First-principles data

* tetragonal Ba2TmO3F (I4mm, no. 107): HSE06 (remark: 4f levels left out) calculated least direct gap 5.06 eV
* triclinic BeHF (P-1, no. 2): r2SCAN+rVV10 calculated least direct gap 6.57 eV
* orthorhombic Cs2LiP (Cmcm, no. 63): r2SCAN calculated least direct gap 1.48 eV
* tetragonal RbAgCoF6 (P4/nmm, no. 129): r2SCAN+U calculated least direct gap 0.62 eV
* monoclinic Si2N2ICl (Pc, no. 7): PBE calculated least direct gap 3.58 eV
* beta1-K2ThF6: r2SCAN0 calculated least direct gap 10.30 eV, density 5.00 g/cm³; vs lab value: density 4910 kg/m³ (hexagonal)
* ReO3-type calcium hexafluorozirconate: r2SCAN0 calculated least direct gap 10.69 eV, density 2.65 g/cm³, energy above competing phases 31 meV/atom
* trigonal Ni2CoO6 (P-31m, no. 162): HSE06 calculated least direct gap 2.22 eV
* orthorhombic Cs2Ag2TiTe4 (C222, no. 21): PBE calculated least direct gap 1.20 eV
* CsAuSe (Cmcm): PBE calculated least direct gap 1.84 eV
* trigonal CuIrS3 (P3m1, no. 156): HSE06 calculated least direct gap 1.91 eV
* tetragonal ScOF (scandium oxyfluoride) (I-4m2, no. 119): HSE06 calculated least direct gap 6.02 eV, density 3.17 g/cm³
* orthorhombic Pb2ZnF6 (Aea2, no. 41): HSE06 calculated least direct gap 6.09 eV
* trigonal K2AuCrF6 (P-3m1, no. 164): r2SCAN+U calculated least direct gap 2.02 eV
* BaSr(ClO4)Cl3 (Pmn21): HSE06 calculated least direct gap 6.89 eV
* orthorhombic NiMoO4 (nickel molybdate) (Cmcm, no. 63): r2SCAN+U calculated least direct gap 3.73 eV; vs lab value: NiMoO4 (C2/m): smallest direct gap 2.99 eV (single crystal, 295 K, optical absorption)